Computed values

ICl (P21/c, No. 14); HSE06 (remark: it relaxed far from the starting structure); calculated electronic band gap: 3.09 eV
calomel (HgCl); vdW-DF3-opt2; a: 4.460 Å; cell length c: 11.015 Å [measured: a = 4.478, c = 10.91 Å (calomel, 299 K, X-ray diffraction)]
K2S (Fm-3m); PBE0; calculated minimum direct energy gap: 4.19 eV
A15 SnV3 (Pm-3n, No. 223); r²SCAN; cohesive energy E_coh: 4.47 eV/atom
Heusler SnHfRu2; r²SCANh; a: 6.387 Å
cubic Laves phase Cr2Zr; LAK; ΔE_f: 0.12 eV/atom
Cu3SbSe4 (I-42m); vdW-DF-cx; calculated electronic band gap: 0.00 eV [measured: band gap = 0.31 eV (300 K, reported gaps scatter widely, probably defects, absorption)]
GaSb; r²SCAN+D3 (remark: without LO-TO splitting); highest optical phonon frequency at Γ: 228 cm^-1 [measured: highest zone-centre phonon = 225.6 cm⁻¹ (zinc blende, Raman scattering)]
B2 AgLa; vdW-DF2; volume per atom: 30.6 Å³/atom [measured: volume = 26.58 Å³/atom (diffraction)]
orthorhombic GeSe; HSEsol; a: 10.746 Å; cell parameter along the b axis: 3.797 Å; cell length c: 4.407 Å [measured: a = 10.818, b = 3.833, c = 4.388 Å (powder XRD, on the paper's own axes)]
epsilon-FeSi (P213); r²SCAN+D3; ΔE_f: -0.34 eV/atom [measured: formation enthalpy = -19 kcal/mol (298 K)]
fluorite-type LaH2 (Fm-3m); r²SCAN; a: 5.673 Å [measured: a = 5.646 Å (diffraction)]
rocksalt LaTe (Fm-3m, No. 225); r²SCANh; ΔE_f: -1.89 eV/atom [measured: formation enthalpy = -279.2 kJ/mol (298 K, Knudsen effusion mass spectrometry)]
AgTaO3 (R3c); r²SCAN; cohesive energy E_coh: 6.07 eV/atom
Co3Al2Si3O12 (Ia-3d); r²SCAN+D4; Co spin moment: 2.63 μB
Rb3Ti3O(PO4)3(P2O7) (Pca21); vdW-DF-cx; calculated electronic band gap: 2.73 eV [measured: band gap = 3.54 eV (orthorhombic, UV-Vis diffuse reflectance)]